DFT results

r2SCAN with spin–orbit coupling + Boltzmann transport with a constant relaxation time gives Cr3Si-type Nb$_3$Pt (r2SCAN structure) (remark: the same calculation in r2SCAN missed its lab check on Hall coefficients for a constant mean free path; the lattice has imaginary phonons at 295 K in one or more functionals; the mean Hall coefficient's sign depends on the scattering that is assumed) an ordinary low-field Hall coefficient R$_H$ at 295 K (negative for electrons) of 6.41 ×10⁻¹⁰ m³/C.
RPBE//rev-vdW-DF2 gives the reaction H2* + Cl* → HCl* + H* on Al/Co-terminated CoAl(110) (remark: only an estimate, as no saddle converged) an activation barrier with respect to the separately adsorbed reactants of 1.45 eV.
HSE06 hybrid DFT predicts that interstitial Ru in CuAu-ordered GaAlAs2 (P-4m2) (an ordered alloy) (remark: a lower state may be missing; this method missed its lab check on levels) has a ZPL (e⁻ capture at q = +1) of 1.07 eV, a Franck–Condon shift for electron capture at charge +1 of 0.21 eV, an average phonon energy for electron capture in charge state +1 of 24 meV, a HR factor S, lower limit (e⁻ capture, charge state +1) of 8.6, a classical barrier for electron capture by multiphonon emission at a center of charge +1 of 0.89 eV and a luminescence band maximum for radiative capture of an electron by the defect with charge +1 of 0.86 eV.
HISS gives the N_O defect in melt-quenched amorphous InGaZnO$_4$ (quench rate: 270 K/ps) (at an O site originally bonded to Zn at 1.87 Å, Zn at 1.98 Å, In at 2.08 Å, In at 2.22 Å, Fermi level at the conduction band minimum, against ½N2 and ½O2) (remark: a learned potential made the glass; not checked against measurements, and a related check on crystals missed; a single hole may be bound too weakly; one site in one model) a formation energy in charge state 0 of 5.03 eV.
transition-state theory on r2SCAN+rVV10 predicts that one CO2 molecule in organosilicate glass (SiCOH) with one methyl group to each Si (modelled as Si22C22O33H66) (at one cell's bottleneck, centred 2.23 Å from the nearest atom of the undisturbed glass, closest contact O to H 2.40 Å) (remark: not checked against measurements; the glass is a bond-switching model; one of the path's saddles is unconfirmed, so the barrier may be too low; uncertain by an order of magnitude or more; a real film may be far more permeable) has a common logarithm of that cell's permeation coefficient in mol/(m s Pa) for a dilute gas at 25 °C of -13.6, a common logarithm of that cell's permeation coefficient in mol/(m s Pa) for a dilute gas at 200 °C of -13.8 and a common logarithm of that cell's permeation coefficient in mol/(m s Pa) for a dilute gas at 400 °C of -13.8.
r2SCAN+rVV10 gives the reaction Si-N + HF → Si-F + H-N of one molecule with one Si-N bond in amorphous phase of Si$_2$N$_2$O (at one 1.73 Å bond picked for a low transition state, with the attacked Si bonded to 3 O and 1 N, and the leaving N to 3 Si at angles of 116° and 123° to the bond) (remark: a learned potential made the glass; the attacked bond doesn't fully break) a zero-point contribution to the energy of reaction (referenced to the isolated molecule and pristine glass) of 0.12 eV.
r2SCAN meta-GGA gives a Ga atom (bonded to 4 O; 2.62 Å from the defect) at interstitial H (charge +1; as a hydroxyl; nearest metals Ga at 2.4 Å, Zn at 2.4 Å, Ga at 2.6 Å, In at 2.9 Å and Ga at 3.1 Å) in amorphous mixed oxide of indium, gallium and zinc in the atomic proportions 1:3:6 (remark: such values missed their lab check; a learned potential made the glass) a ⁷¹Ga NMR quadrupolar coupling parameter C_Q of -16.1 MHz and an asymmetry η$_Q$ of the quadrupole coupling tensor of 0.15.
B3LYP-D4/C-PCM gives the sixth transition state in the aqueous cleavage of the Si-N bond of Si(NH2)2F-NHSiH3 (a cluster model of silicon nitride) by NH3 (3 further explicit waters, etchant at 1 mol/L, associative path; at this point: Si-N breaks) a d(Si–N) for the bond to the leaving group of 2.487 Å and an imaginary frequency (absolute value) of 83 1/cm.
harmonic transition-state theory on optB88-vdW//rev-vdW-DF2 predicts that *CH$_3$OH + *I → *CH$_3$O + *HI on Mo(110) (remark: the same calculation in rev-vdW-DF2 missed its lab check on barriers) has a log10 of the forward rate constant in s⁻¹ at 200 °C, per site at unit coverages of 0.7, a log10 of the forward rate constant in s⁻¹ at 300 °C, per site at unit coverages of 2.7, a log10 of the forward rate constant in s⁻¹ at 400 °C, per site at unit coverages of 4.1 and a log10(k$_{rev}$/s⁻¹) at 300 °C, per site at unit coverages of 9.5.
RPBE ΔSCF on r2SCAN+rVV10 geometries gives a P atom (in HP; bonded to H, and to 3 Rh of the surface) of reacted PH3 (split into HP (on Rh) and 2 × H (on Rh)) on clean Rh(111) surface (coverage 1.01 per nm²) (remark: not checked against measurements; other products may be lower) a shift in P 2p3/2 core ionisation energy (binding energy plus adsorbate-free surface work function) relative to phosphorus attached to 3 H in PH$_3$ gas of -2.73 eV.
HSE06 hybrid DFT gives interstitial H near the interface of pseudomorphic Si0.5Ge0.5 on Si(001) (1.4 Å into the Si from interface 1, bonded to 2 Si at charge +1, bonded to 1 Si at charge -1) (remark: one site in one model; shallow levels aren't counted) a preferred charge state in the p-type limit (Fermi level at the Si$_{0.5}$Ge$_{0.5}$ VBM) of 1 e and a q (E$_F$ at Si$_{0.5}$Ge$_{0.5}$ CBM) of -1 e.
B3LYP-D4/C-PCM with no outer waters predicts that [Ti(C$_6$H$_5$O$_2$)(OH)(H$_2$O)$_4$]²⁺(aq) (octahedral, singlet, ligand bound by 1 phenolic O, protonated at phenolic O; ligand, in any protonation state: catecholate) has a bond length from Ti to the ligand's phenolic O of 1.776 Å, a Ti–O(hydroxide) bond distance of 1.783 Å, a minimum Ti–O(H2O) bond distance of 2.079 Å and a longest Ti–OH2 bond length of 2.133 Å.
rev-vdW-DF2 gives gaseous Zr(C15H28N3)(hmds)(NMe2)2 (C15H28N3 has SMILES CN(C)C(=NC1CCCCC1)[N-]C1CCCCC1) (from the crystal with space group P-1, 2 formula units per primitive cell) a dipole moment magnitude of 4.05 D and a d$_{avg}$(Zr–N) of 2.179 Å.
B3LYP-D4/C-PCM with no outer waters predicts that the aqueous species B(HO$_2$)$_2$(OH)$_2$⁻ (tetrahedral, singlet, ligand bound by 2 O, protonated at O ×2; ligand, in any protonation state: peroxide) has a min. B–O bond length (ligand O) of 1.494 Å, a longest bond length from B to the ligand's O of 1.501 Å, a length of the shortest B–OH bond of 1.444 Å and a longest B–OH bond of 1.456 Å.
rev-vdW-DF2//r2SCAN+rVV10 predicts that SiMe3(NMe2) adsorbed on hydroxylated bixbyite Y2O3(111), with 3.1 bridging OH per nm² (coverage 0.52 per nm², intact) (remark: not checked against measurements) has an E$_{slab}$+ads − E$_{slab}$ − E$_{ads}$,free of -0.77 eV.
HSE06 hybrid DFT predicts that P42/nmc-phase ZrO$_2$ with 6.25% Gd and 3.12% Ge cation substitution, compensated by vacancies on 1.56% of the O sites (stress-free, one quasi-random Zr29Gd2GeO63 cell) (remark: not checked against measurements; 4f levels left out) has a calculated band gap (counting any defect levels) of 5.7 eV.
DFT (PBEsol) predicts that P migration by the interstitial mechanism in zinc-blende SiGe (F-43m) (an ordered alloy, path: the lowest for long-range travel, charge -1) (remark: a rival form or path lies close; not checked against measurements) has a migration volume (positive if pressure raises the barrier) of 0.7 Å^3, a minimum ∂E$_m$/∂ε$_{biax}$ over orientations, (001) plane, tensile strain positive of -97 meV/%, a biaxial strain sensitivity of the activation energy for migration, (001) plane, tension positive, signed maximum over orientations of 181 meV/%, a smallest signed change in migration barrier per unit tensile strain over all orientations, uniaxial stress along [110] of -56 meV/% and an upper limit over orientations of the slope of hopping barrier versus tensile strain, uniaxial loading along [110] of 112 meV/%.
RPBE//rev-vdW-DF2 gives adsorbed SiHN(CH$_3$)$_2$ on Co/Si-terminated CoSi(100) (remark: the same calculation in rev-vdW-DF2 missed its lab check) a formation energy relative to CH$_4$(g), NH$_3$(g), SiH$_4$(g) and H$_2$(g) of 1.67 eV.
harmonic transition-state theory on RPBE//rev-vdW-DF2 predicts that the reaction Si2H6* → 2 SiH3* on Si-terminated C54-TiSi2(111) (remark: no saddle, as the path falls straight to the products) has a log10(k$_{rev}$/s⁻¹) at 300 °C, per site at unit coverages of 4.5 and a log10 of the fraction of gas-phase collisions with the surface that lead to reaction at 300 °C of -12.1.
ωB97M-V//ωB97X-D3(BJ) gives the gas-phase dissociation WCl5(OMe2)⁺ → WCl4(OMe2) + Cl⁺ (remark: not checked against measurements; far from the other functionals) a D(0 K) of 7.33 eV.
B2GP-PLYP-D3(BJ)//ωB97X-D3(BJ) predicts that the gas-phase reaction e + GaH$_3$(C$_2$H$_4$) → C$_2$H$_4$⁺ + GaH$_3$ + 2e (remark: not checked against measurements) has a thermodynamic threshold energy at 0 K of 10.63 eV.
ωB97M-V/SMD//B3LYP-D4 gives B–O bond cleavage in B(OH)$_2$-OSi(OH)$_3$ (a borosilicate glass cluster model) by HF$_2$⁻ in aqueous solution (3 further explicit waters, etchant at 1 mol/L, associative path) (remark: this method missed its lab check) a Gibbs energy change ΔG for forming the prereaction complex from the separated reactants at 25 °C of 1.7 kJ mol⁻¹, a G$_{rel}$ of the B–F bond-forming, H-transfer transition state TS1 (25 °C, zero at separated reactants) of 34.0 kJ mol⁻¹, a ΔG(INT1, adduct) at 25 °C relative to separated reactants of 4.2 kJ mol⁻¹, a Gibbs free energy of the second transition state (H transfer) relative to the separated reactants at 25 °C of 15.7 kJ mol⁻¹, a relative Gibbs energy of the adduct INT2 (25 °C, separated reactants as zero) of 7.5 kJ mol⁻¹ and a Gibbs free energy change from the isolated reactants to the third transition state (coupled B-O cleavage and H transfer) at 25 °C of 33.0 kJ mol⁻¹.
r2SCAN+rVV10 predicts that a single Al adatom at an A step (with a square microfacet) of Al(111) (remark: this method missed its lab check on barriers) has an upper-terrace diffusion barrier (hopping) of 0.022 eV, an activation energy for adatom hopping along the foot of the step of 0.413 eV, a downhill hopping barrier across the step, from the upper edge of 0.434 eV, an E$_{ES}$ (hopping), descent saddle relative to terrace saddle of 0.368 eV, a step-edge exchange barrier for downward transport, referenced to the adatom at the upper edge of 0.031 eV and an E$_{ES}$ (exchange), descent saddle relative to terrace saddle of -0.035 eV.
r2SCAN+rVV10 predicts that Au_6 cluster adsorbed on Cu(111) (lowest heaped or upright form) has a minimum Au–Au distance within the cluster of 2.71 Å, a min. distance to a surface copper atom of 2.47 Å, a cluster charge by Bader (QTAIM) partitioning of -1.17 e, a m$_s$ of the cluster (Hirshfeld, net) of 0.0 Bohr magnetons and an adhesion energy of the cluster to the support, without cluster relaxation energy (positive = attractive) of 10.14 eV.
rev-vdW-DF2 with HSE06 band edges predicts that interstitial Zn (Zn$_\text{i}$) in rhombohedral AlF$_3$ (with the pure elements as reservoirs) (remark: a lower state may be missing; an unsure finite-size correction; not checked against measurements) has an E$_{form}$ (E$_F$ at midgap) of 2.00 eV and a stable charge state q at midgap E$_F$ of 2 e.
LAK ΔSCF on r2SCAN geometries gives an In atom (with a share of the trapped electrons; neighbours O at 2.17, 2.25, 2.28 and 2.53 Å; nearest metal In at 3.10 Å; 3.25 Å from the defect) at an O vacancy (charge 0; the missing O was bonded to 2 In and 2 Zn; nearest metals In at 2.1 Å, Zn at 2.1 Å, Zn at 2.6 Å, In at 3.2 Å and In at 3.5 Å) in amorphous In-Ga-Zn oxide (In:Ga:Zn = 4:2:3) (remark: not checked against measurements; a learned potential made the glass; it may ionize in a larger cell; includes a lasting rearrangement of the glass) an indium 3d core-level binding energy minus its mean value in the film without defects of -0.27 eV.
RPBE on rescaled r2SCAN geometries gives a free-standing 0.8 nm diameter [0001] nanowire of Ru (P63/mmc) (16 atoms per repeat) (remark: this method missed its lab check on elements' work functions) an electron work function of 4.29 eV.
transition-state theory on optB88-vdW//r2SCAN+rVV10 gives the reaction O-[C3H9Si]* + Zr(NMe2)4 → O-Zr(NMe2)3* + [C3H9Si]NMe2 (Zr(NMe2)4 = tetrakis(dimethylamido)zirconium) at a full inhibitor layer of (dimethylamino)trimethylsilane (bound by SiMe3(NMe2) + H* → SiC3H9* + C2H7N; 2.8 per nm²) on a-SiO$_2$ (4.1 OH/nm²) (1.45 nm² cell, gas at 10 Pa) (remark: not checked against measurements; one patch of a glass that a learned potential made; the slab has a lower form; with estimated vibrations) a log10[k(250 °C)/s⁻¹] for the adsorbed precursor state reacting of -12.8.
r2SCAN+rVV10 on rescaled rev-vdW-DF2 geometries gives W(110) with one W atom 4.4 Å below the surface replaced by Cu (remark: the same calculation in rev-vdW-DF2 missed its lab check on pure metals) a substitution energy of Cu for W relative to bulk Cu and bulk W of 1.62 eV.
PBE0-D3(BJ)//ωB97X-D3(BJ) predicts that gaseous SiCl3(StBu) (name: (tert-butanethiolato)trichlorosilane) (remark: not checked against measurements) has a vertical IE of 9.24 eV, an adiabatic ionization potential of 8.84 eV, an EA (adiabatic, anion made up of loosely associated fragments) of 1.16 eV and an anion VDE (anion is a weakly bound complex of fragments) of 3.62 eV.
r2SCAN meta-GGA gives Li3Au (Fm-3m) (remark: the lattice has imaginary phonons at 295 K in one or more functionals) a lattice parameter a of 6.257 Å. When Li3Au (Fm-3m) is measured, a = 6.302 Å (diffraction).
ωB97M-V//r2SCAN+rVV10 predicts that the reaction Zr* + 4 F* + 2 CO(g) → Zr vacancy + ZrF4(CO)2(g) at a top Zr atom (originally bonded to 6 F) on (100) crystal plane of beta-phase ZrF$_4$, as a surface (1.54 nm² cell) (remark: not checked against measurements) has a ΔE$_{overall}$ per atom removed of 2.95 eV.